{"compound": "KCdB3O6", "space_group": "C2/c, #15", "method": "r²SCAN", "electron density of states mass [m_e]": 0.60, "effective density of conduction states at 300 K [per cm³]": 1.2e+19, "distance to the next conduction band [eV]": 1.16, "hole mass [m_e]": 3.2, "hole density of states mass [m_e]": 5.8, "effective density of valence states at 300 K [per cm³]": 3.5e+20}
{"compound": "K3GdSi2O7", "space_group": "P63/mcm, #193", "method": "r²SCAN", "electron density of states mass [m_e]": 0.55, "effective density of conduction states at 300 K [per cm³]": 1e+19, "distance to the next conduction band of its spin [eV]": 0.29, "distance to the conduction bottom of the other spin [eV]": 0.01, "hole mass [m_e]": 2.7, "hole density of states mass [m_e]": 2.3}
{"compound": "Sr3Ga2S6", "space_group": "C2/c", "method": "r²SCAN", "electron density of states mass [m_e]": 1.0, "effective density of conduction states at 300 K [per cm³]": 2.6e+19, "distance to the next conduction band [eV]": 0.19, "hole mass [m_e]": 1.5, "hole density of states mass [m_e]": 1.6, "effective density of valence states at 300 K [per cm³]": 4.8e+19}
{"compound": "LiCaBr3", "space_group": "P21/m, #11", "method": "r2SCAN+rVV10", "electron density of states mass [m_e]": 1.1, "effective density of conduction states at 300 K [per cm³]": 2.9e+19, "distance to the next conduction band [eV]": 0.20, "hole mass [m_e]": 1.9, "hole density of states mass [m_e]": 2.1, "effective density of valence states at 300 K [per cm³]": 7.9e+19}
{"compound": "Cs8Ni3O8", "space_group": "C2/m, #12", "method": "r2SCAN+U+rVV10", "electron density of states mass [m_e]": 19, "effective density of conduction states at 300 K [per cm³]": 2e+21, "distance to the next conduction band of its spin [eV]": 0.02, "hole mass [m_e]": 9.5, "hole density of states mass [m_e]": 8.9, "effective density of valence states at 300 K [per cm³]": 6.6e+20}
{"compound": "CaCoAs2O7", "space_group": "P21/c, #14", "method": "r2SCAN+U", "electron density of states mass [m_e]": 0.48, "effective density of conduction states at 300 K [per cm³]": 8.4e+18, "distance to the next conduction band of its spin [eV]": 0.49, "hole mass [m_e]": 17, "hole density of states mass [m_e]": 12, "effective density of valence states at 300 K [per cm³]": 1.1e+21}
{"compound": "CsCu2IBrCl", "space_group": "P21/m, #11", "method": "r2SCAN+rVV10", "electron density of states mass [m_e]": 0.39, "effective density of conduction states at 300 K [per cm³]": 6.1e+18, "distance to the next conduction band [eV]": 0.88, "hole mass [m_e]": 2.4, "hole density of states mass [m_e]": 3.1, "effective density of valence states at 300 K [per cm³]": 1.4e+20}
{"compound": "Li3ReO4", "space_group": "P2/c", "method": "r²SCAN", "electron density of states mass [m_e]": 2.1, "effective density of conduction states at 300 K [per cm³]": 7.5e+19, "distance to the next conduction band [eV]": 0.93, "hole mass [m_e]": 1.1, "hole density of states mass [m_e]": 1.4, "effective density of valence states at 300 K [per cm³]": 4.3e+19}
{"compound": "scheelite-type NaLaW2O8", "space_group": "I-4, #82", "method": "r²SCAN", "electron density of states mass [m_e]": 2.1, "effective density of conduction states at 300 K [per cm³]": 7.4e+19, "distance to the next conduction band [eV]": 0.22, "hole mass [m_e]": 3.9, "hole density of states mass [m_e]": 8.0, "effective density of valence states at 300 K [per cm³]": 5.7e+20}
{"compound": "ZnInGaTe2S2", "space_group": "C2, #5", "method": "r2SCAN+rVV10", "electron density of states mass [m_e]": 0.33, "effective density of conduction states at 300 K [per cm³]": 4.7e+18, "distance to the next conduction band [eV]": 1.17, "hole mass [m_e]": 0.39, "hole density of states mass [m_e]": 0.88, "effective density of valence states at 300 K [per cm³]": 2.1e+19}
{"compound": "Ca(AsF3)(AsF6)2", "space_group": "P212121", "method": "r²SCAN", "electron density of states mass [m_e]": 4.3, "effective density of conduction states at 300 K [per cm³]": 2.2e+20, "distance to the next conduction band [eV]": 0.00, "hole mass [m_e]": 45, "hole density of states mass [m_e]": 19, "effective density of valence states at 300 K [per cm³]": 2e+21}
{"compound": "Sr2SiO4", "space_group": "P21/m, #11", "method": "r²SCAN", "electron density of states mass [m_e]": 0.47, "effective density of conduction states at 300 K [per cm³]": 8.1e+18, "distance to the next conduction band [eV]": 1.35, "hole mass [m_e]": 4.5, "hole density of states mass [m_e]": 6.7, "effective density of valence states at 300 K [per cm³]": 4.3e+20}
{"compound": "Rb3TlNp2Se6", "space_group": "C2/m", "method": "r2SCAN+rVV10", "electron density of states mass [m_e]": 13, "effective density of conduction states at 300 K [per cm³]": 1.2e+21, "distance to the next conduction band of its spin [eV]": 0.05, "hole mass [m_e]": 1.8, "hole density of states mass [m_e]": 2.2, "effective density of valence states at 300 K [per cm³]": 8.2e+19}
{"compound": "C17H17BrO4", "space_group": "P-1", "method": "r2SCAN+rVV10", "electron density of states mass [m_e]": 9.8, "effective density of conduction states at 300 K [per cm³]": 7.7e+20, "distance to the next conduction band [eV]": 0.02, "hole mass [m_e]": 22, "hole density of states mass [m_e]": 13, "effective density of valence states at 300 K [per cm³]": 1.2e+21}
{"compound": "K2Ca2AsP", "space_group": "P4mm, #99", "method": "r2SCAN+rVV10", "electron density of states mass [m_e]": 0.31, "effective density of conduction states at 300 K [per cm³]": 4.3e+18, "distance to the next conduction band [eV]": 0.89, "hole mass [m_e]": 4.7, "hole density of states mass [m_e]": 6.9, "effective density of valence states at 300 K [per cm³]": 4.5e+20}
{"compound": "KHg(CN)2I", "space_group": "Cmcm, #63", "method": "r2SCAN+rVV10", "electron density of states mass [m_e]": 1.9, "effective density of conduction states at 300 K [per cm³]": 6.8e+19, "distance to the next conduction band [eV]": 0.63, "hole mass [m_e]": 0.93, "hole density of states mass [m_e]": 1.6, "effective density of valence states at 300 K [per cm³]": 5e+19}
{"compound": "rutile HfO2", "space_group": "P42/mnm, #136", "method": "r²SCAN", "electron density of states mass [m_e]": 0.86, "effective density of conduction states at 300 K [per cm³]": 2e+19, "distance to the next conduction band [eV]": 0.12, "hole mass [m_e]": 2.1, "hole density of states mass [m_e]": 2.1, "effective density of valence states at 300 K [per cm³]": 7.4e+19}
{"compound": "AgCrHfS4", "space_group": "P2/m, #10", "method": "r²SCAN", "electron density of states mass [m_e]": 1.9, "effective density of conduction states at 300 K [per cm³]": 6.5e+19, "distance to the next conduction band of its spin [eV]": 0.07, "hole mass [m_e]": 0.54, "hole density of states mass [m_e]": 0.81, "effective density of valence states at 300 K [per cm³]": 1.8e+19}
{"compound": "GeS", "space_group": "R3m, #160", "method": "r2SCAN+rVV10", "electron density of states mass [m_e]": 0.78, "effective density of conduction states at 300 K [per cm³]": 1.7e+19, "distance to the next conduction band [eV]": 0.85, "hole mass [m_e]": 0.44, "hole density of states mass [m_e]": 2.1, "effective density of valence states at 300 K [per cm³]": 7.4e+19, "measured": "GeS (orthorhombic layered, Pnma): hole mass = 2.44 m_e (along c, 77 K, ARPES)"}
{"compound": "Cs2TcBr2Cl4", "space_group": "C2/m, #12", "method": "r2SCAN+rVV10", "electron density of states mass [m_e]": 18, "effective density of conduction states at 300 K [per cm³]": 2e+21, "distance to the next conduction band of its spin [eV]": 0.00, "hole mass [m_e]": 6.9, "hole density of states mass [m_e]": 9.6, "effective density of valence states at 300 K [per cm³]": 7.5e+20}
{"compound": "CsKU2O7", "space_group": "P4/mmm, #123", "method": "r²SCAN", "electron density of states mass [m_e]": 16, "effective density of conduction states at 300 K [per cm³]": 1.6e+21, "distance to the next conduction band [eV]": 0.00, "hole mass [m_e]": 1.3, "hole density of states mass [m_e]": 1.4, "effective density of valence states at 300 K [per cm³]": 4.2e+19}
{"compound": "PuCl4F", "space_group": "I4/m", "method": "r2SCAN+rVV10", "electron density of states mass [m_e]": 33, "effective density of conduction states at 300 K [per cm³]": 4.7e+21, "distance to the next conduction band of its spin [eV]": 0.19, "hole mass [m_e]": 6.6, "hole density of states mass [m_e]": 11, "effective density of valence states at 300 K [per cm³]": 9e+20}
{"compound": "Nd(SH)2Cl", "space_group": "P21/m, #11", "method": "r²SCAN", "electron density of states mass [m_e]": 0.71, "effective density of conduction states at 300 K [per cm³]": 1.5e+19, "distance to the next conduction band [eV]": 0.40, "hole mass [m_e]": 1.1, "hole density of states mass [m_e]": 1.2, "effective density of valence states at 300 K [per cm³]": 3.3e+19}
{"compound": "CaAsO3", "space_group": "P-1, #2", "method": "r²SCAN", "electron density of states mass [m_e]": 3.7, "effective density of conduction states at 300 K [per cm³]": 1.8e+20, "distance to the next conduction band [eV]": 0.27, "hole mass [m_e]": 4.5, "hole density of states mass [m_e]": 7.1, "effective density of valence states at 300 K [per cm³]": 4.7e+20}
{"compound": "LaP3O9", "space_group": "Cc, #9", "method": "r²SCAN", "electron density of states mass [m_e]": 43, "effective density of conduction states at 300 K [per cm³]": 7.1e+21, "distance to the next conduction band [eV]": 0.00, "hole mass [m_e]": 11, "hole density of states mass [m_e]": 12, "effective density of valence states at 300 K [per cm³]": 1e+21}
{"compound": "CaNiSbO(PO4)2", "space_group": "Pnma, #62", "method": "r2SCAN+U", "electron density of states mass [m_e]": 3.6, "effective density of conduction states at 300 K [per cm³]": 1.7e+20, "distance to the next conduction band of its spin [eV]": 0.13, "hole mass [m_e]": 1.5, "hole density of states mass [m_e]": 7.9, "effective density of valence states at 300 K [per cm³]": 5.6e+20}
{"compound": "LiTbSe2", "space_group": "R-3m, #166", "method": "r²SCAN", "electron density of states mass [m_e]": 1.1, "effective density of conduction states at 300 K [per cm³]": 3.1e+19, "distance to the next conduction band [eV]": 2.66, "hole mass [m_e]": 0.76, "hole density of states mass [m_e]": 2.1, "effective density of valence states at 300 K [per cm³]": 7.4e+19}
{"compound": "Y2Se3", "space_group": "Fddd, #70", "method": "r2SCAN+rVV10", "electron density of states mass [m_e]": 0.90, "effective density of conduction states at 300 K [per cm³]": 2.2e+19, "distance to the next conduction band [eV]": 0.00, "hole mass [m_e]": 0.88, "hole density of states mass [m_e]": 1.3, "effective density of valence states at 300 K [per cm³]": 3.8e+19}
{"compound": "BaCu2(AsO4)2", "space_group": "P-1, #2", "method": "r²SCAN", "electron density of states mass [m_e]": 20, "effective density of conduction states at 300 K [per cm³]": 2.2e+21, "distance to the next conduction band of its spin [eV]": 0.00, "hole mass [m_e]": 39, "hole density of states mass [m_e]": 21, "effective density of valence states at 300 K [per cm³]": 2.4e+21}
{"compound": "LiAsTeO6", "space_group": "P-31c", "method": "r²SCAN", "electron density of states mass [m_e]": 0.50, "effective density of conduction states at 300 K [per cm³]": 8.9e+18, "distance to the next conduction band [eV]": 0.61, "hole mass [m_e]": 4.7, "hole density of states mass [m_e]": 8.4, "effective density of valence states at 300 K [per cm³]": 6.1e+20}
{"compound": "RbK2CoO4", "space_group": "I-42m, #121", "method": "r2SCAN+U", "electron density of states mass [m_e]": 9.8, "effective density of conduction states at 300 K [per cm³]": 7.7e+20, "distance to the next conduction band of its spin [eV]": 0.00, "hole density of states mass [m_e]": 35, "effective density of valence states at 300 K [per cm³]": 5.2e+21, "distance to the next valence band of its spin [eV]": 0.00}
{"compound": "Sm3NS3", "space_group": "Pnma, #62", "method": "r²SCAN", "electron density of states mass [m_e]": 0.62, "effective density of conduction states at 300 K [per cm³]": 1.2e+19, "distance to the next conduction band [eV]": 0.30, "hole mass [m_e]": 1.5, "hole density of states mass [m_e]": 1.5, "effective density of valence states at 300 K [per cm³]": 4.6e+19}